RbAg2AsS4 (I222, #23) by r²SCAN+rVV10 -> volume 24.0 Å³/atom
ScRhGa3 (Pm-3m) by r²SCAN -> volume 16.1 Å³/atom
TiAg3 (P4/nmm, #129) by r²SCAN -> volume 17.2 Å³/atom
BaTaSe3 (P6_3/mmc, #194) by r²SCAN -> volume 26.7 Å³/atom
CaFe2O4 (Cmcm, #63) by r²SCAN -> volume 10.6 Å³/atom
La2SeS2 (P-3m1, #164) by r²SCAN -> volume 28.2 Å³/atom
Sr(SeH)I (P6_3mc, #186) by r²SCAN+rVV10 -> volume 31.3 Å³/atom
MnAl2Si (P2_1/c, #14) by r²SCAN -> volume 14.8 Å³/atom
ScSbSe3 (R3m, #160) by r²SCAN+rVV10 -> volume 25.6 Å³/atom
CdZn3S4 (I-42m, #121) by r²SCAN -> volume 20.9 Å³/atom
V8Ni (I4/mmm, #139) by r²SCAN -> volume 12.9 Å³/atom
SrAs2P (C2/m, #12) by r²SCAN+rVV10 -> volume 24.0 Å³/atom
Hf5Cu3 (P4/mmm) by r²SCAN -> volume 18.1 Å³/atom
Tl3O4 (Fd-3m, #227) by r²SCAN -> volume 16.1 Å³/atom
SrIn2As2 (P2/m, #10) by r²SCAN -> volume 28.3 Å³/atom
Cu2MgSnTe4 (I-42m, #121) by HSE06 -> volume 30.2 Å³/atom
ZnAlPS (R3m, #160) by r²SCANh -> volume 20.0 Å³/atom
Pt2Cu3 (R-3m, #166) by r²SCAN -> volume 13.3 Å³/atom
FeNb3Se6 (P6_322, #182) by r²SCAN -> volume 20.4 Å³/atom
CoIn (P6/mmm, #191) by r²SCAN -> volume 17.8 Å³/atom
BaPbAl4O8 (Pm, #6) by HSE06 -> volume 14.7 Å³/atom
Ag2BeSiTe4 (I-42m, #121) by r²SCANh -> volume 28.1 Å³/atom
TlSn4S8 (C2/m) by r²SCAN+rVV10 -> volume 27.9 Å³/atom
PdAuTl2 (P-3m1) by r²SCAN -> volume 23.1 Å³/atom
Ca3Bi2Te6 (R-3m, #166) by r²SCANh -> volume 34.4 Å³/atom
15R-ZnS (R3m, #160) by HSE06+D3 -> volume 19.2 Å³/atom; vs lab value: volume = 19.85 Å³/atom (15-layer polytype, diffraction)
ErNiRh2B (P4/mmm, #123) by r²SCAN -> volume 13.6 Å³/atom
NbNi4Ag (F-43m) by r²SCAN -> volume 12.5 Å³/atom
Ba2CrNbO6 (R-3m, #166) by r²SCAN -> volume 13.8 Å³/atom
TiV2O4 (Fd-3m, #227) by r²SCAN+U -> volume 11.1 Å³/atom
SiAsS (P-1, #2) by r²SCAN+rVV10 -> volume 23.2 Å³/atom
BaCu6As4 (I4/mmm, #139) by r²SCAN -> volume 17.8 Å³/atom